Calculated properties

PET-MAD-S 1.6 (machine-learned potential) run on vanadium disilicide (VSi2) (P6_222), on the lattice of HfSi2 (remark: without LO-TO splitting) finished: highest-frequency Γ mode without LO–TO splitting = 278 cm^-1
rVV10 run on Sn3Ge2S10 (P-3m1), -2.4% biaxial strain in the (0001) plane (remark: without LO-TO splitting) finished: highest-frequency Γ mode without LO–TO splitting = 364 cm^-1
optB88-vdW run on LiCuAl2S4 (I-4) (remark: without LO-TO splitting) finished: highest-frequency Γ mode without LO–TO splitting = 427 cm^-1
r2SCAN+D3(BJ) run on SiTe2 (Ibam), at 6 GPa (remark: without LO-TO splitting) finished: highest-frequency Γ mode without LO–TO splitting = 404 cm^-1
HSE06+D3(BJ) run on InGa3Te2Se2 (R3m), +1% biaxial strain in the (0001) plane, other dimensions held (remark: without LO-TO splitting) finished: highest-frequency Γ mode without LO–TO splitting = 296 cm^-1
PBEsol run on zircon-type scandium vanadate (remark: without LO-TO splitting) finished: highest-frequency Γ mode without LO–TO splitting = 922 cm^-1 [measured: highest zone-centre phonon 914.2 cm⁻¹ (powder, Raman)]
HSE06+D3(BJ) run on N2O (Pnma) (remark: without LO-TO splitting) finished: highest-frequency Γ mode without LO–TO splitting = 2403 cm^-1
HSE06 run on Ta4CoSi (I422), +1.6% uniaxial strain along [110] (remark: without LO-TO splitting) finished: highest-frequency Γ mode without LO–TO splitting = 435 cm^-1